DFT results

Experimentally, CdTe (F-43m) has a volume of 34.01 Å³/atom (diffraction).
Task: estimate the PBE+D3(BJ) result for zinc-blende CdTe (F-43m).
Answer: atomic volume 35.2 Å3/atom

Task: estimate the MACE-MPA-0 (machine-learned potential) result for PbSnNb₂O₆ (#123).
Answer: atomic volume 13.9 Å3/atom